DFT results

compound; space group; system; expt.; functional; remark; result
La2Au3Sb; Pmm2; +1% biaxial strain in the (001) plane; -; GGA-PBE; -; "N(E) within ~0.2 eV of E_F 0.540 states/eV per atom; strain energy 1.512 meV atom⁻¹; half-trace of the in-plane stress tensor (compression negative) 0.967 GPa"
NiAs-type palladium antimonide; -; at 1 GPa; -; GGA-PBEsol; -; "basal-plane ρλ 10.21 10⁻¹⁶ Ω m²; product of resistivity and electron mean free path along the c direction 10.31 10⁻¹⁶ Ω m²"
wurtzite BeTe; P63mc; -; -; PET-MAD-S 1.6+D3(BJ) (machine-learned potential); -; average volume per atom 22.3 A^3/atom
ZnHg2STe2; P3m1; -; -; GGA-PBEsol; without LO-TO splitting; top zone-centre optical mode 292 cm⁻¹
tetragonal cesium cadmium lead bromide Cs₂CdPbBr₆; P4/mmm, no. 123; +3% biaxial strain in the (100) plane; -; r²SCAN; -; average volume per atom 40.0 A^3/atom
rhombohedral Hg₂Zn₅STe₆; R3m, no. 160; -; -; SevenNet-0+D3(BJ) (machine-learned potential); -; ΔE_f -0.33 eV per atom
trigonal tungsten tin telluride WSnTe₄; P3m1, no. 156; at 1.5 GPa; -; rev-vdW-DF2; -; volume strain ε_V -4.217 %
ScSnGeSbSe5; P3m1; -1% biaxial strain in the (0001) plane; -; r²SCAN; -; CBM effective mass 0.62 m0
brucite MgH2O2; P-3m1; -; -; rev-vdW-DF2; -; computed E_g 4.41 eV
orthorhombic tantalum niobium nitride TaNb₃N₄; Pmm2, no. 25; +4.5% biaxial strain in the (001) plane, other dimensions held; -; PET-OMat-S (machine-learned potential); -; softest optical mode frequency at q = 0 (negative if unstable) 142.3 cm⁻¹
trigonal NbSiC₂; P3m1, no. 156; -; -; PET-OMAD-S (machine-learned potential); without LO-TO splitting; top zone-centre optical mode 776 cm⁻¹
GePbCSn; P-4m2; -1.6% biaxial strain in the (001) plane; -; PET-OMAD-S (machine-learned potential); -; average volume per atom 22.5 A^3/atom
trigonal TiSiC₂; P3m1, no. 156; -; -; GGA-PBEsol; -; average volume per atom 11.6 A^3/atom
trigonal In₄Ga₄SSe₇; P3m1, no. 156; -; -; r²SCAN; -; CBM effective mass 0.12 m0
orthorhombic hafnium niobium oxide HfNb₃O₈; Pmmm, no. 47; -; -; MACE-MPA-0 (machine-learned potential); -; average volume per atom 12.4 A^3/atom
α-aluminum fluoride; -; +3% biaxial strain in the (0001) plane, other dimensions held; -; GGA-PBEsol; without LO-TO splitting; top zone-centre optical mode 697 cm⁻¹
ZnSiN2; P3m1; -; -; GGA-PBEsol; -; bulk modulus B_0 182 GPa
trigonal SnO₂ (tin dioxide); P3₂21, no. 154; -; SnO2 (rutile, P42/mnm): band gap = 3.8 eV (powder, UV-vis-NIR diffuse reflectance); GW (G0W0@PBE); -; computed lowest direct bandgap 3.417 eV
tetragonal Sb₂Sr₂CaCu₂O₈; I4/mmm, no. 139; -; -; r²SCAN; doubtful; N(E) within ~0.4 eV of E_F 0.153 states/eV per atom
tetragonal potassium bismuth tantalum oxide KBi₂TaO₆; P4mm, no. 99; -; -; r²SCAN; -; average volume per atom 15.6 A^3/atom
tetragonal cesium potassium magnesium selenide CsKMgSe₂; P4̄m2, no. 115; at 3 GPa; -; r²SCAN; -; CBM effective mass 0.43 m0
rhombohedral Na₂CdSe₂O₆; R3̄m, no. 166; -; -; r²SCAN; -; computed E_g 4.33 eV
anti-CdCl2-type Cs2O; R-3m; -0.75% biaxial strain in the (0001) plane; -; r²SCAN; -; harmonic average of the effective mass of holes over crystal directions 2.403 m0
orthorhombic CaMgAsI; Pmm2, no. 25; +3% biaxial strain in the (001) plane, other dimensions held; -; GGA-PBEsol; doubtful; total (electronic + ionic) dielectric constant 9.6
Pt3IrGe2Si2; Pm; -1.5% biaxial strain in the (010) plane; -; PET-MAD-S 1.6 (machine-learned potential); -; "strain energy 5.228 meV atom⁻¹; half-trace of the in-plane stress tensor (compression negative) -3.485 GPa"
open-framework silicon (Si24); -; -; smallest direct gap = 1.39 eV (powder, optical absorption edge); TPSS; -; computed lowest direct bandgap 0.700 eV
BiTiO3; Pm-3m; at 2 GPa; -; GGA-PBEsol; -; N(E) within ~0.2 eV of E_F 0.446 states/eV per atom
zincblende zinc sulfide; F4̄3m, no. 216; +1.6% uniaxial strain along [111]; unstrained ZnS (sphalerite, F-43m): band gap = 3.6 eV (at Γ); HSE; -; computed lowest direct bandgap 3.072 eV
trigonal scandium indium nitride Sc₂InN₃; P3̄m1, no. 164; +2% uniaxial strain along [0001], other dimensions held; -; GW (G0W0@PBE); -; computed E_g 1.92 eV
rocksalt zirconium nitride; Fm3̄m, no. 225; -; shear modulus = 159 GPa (NaCl type), Young's modulus = 510 GPa (fcc), C11 = 471 GPa (295 K, neutron scattering), C12 = 88 GPa (rock salt); GGA-PBEsol; -; "N(E) within ~0.2 eV of E_F 0.326 states/eV per atom; average electron speed at the Fermi level 10.33 10⁵ m/s; isotropic shear modulus μ (Hill approximation) 160.3 GPa; Young's modulus (Voigt–Reuss–Hill average) 401.5 GPa; C11 589.9 GPa; C12 110.6 GPa"
trigonal scandium yttrium aluminum nitride ScYAlN₃; P3m1, no. 156; -; -; GGA-PBEsol; -; "density 4.992 g/cm^3; mean nearest-neighbor separation 2.210 Å; a 3.180 Å; lattice constant c 7.704 Å; average distance from the Y site to its 6 nearest neighbors 2.340 Å"
cubic Mo₃Si (trimolybdenum silicide); Fm3̄m, no. 225; on the lattice of Fe3Si; -; GGA-PBE; -; "N(E) within ~0.2 eV of E_F 0.481 states/eV per atom; average electron speed at the Fermi level 6.211 10⁵ m/s"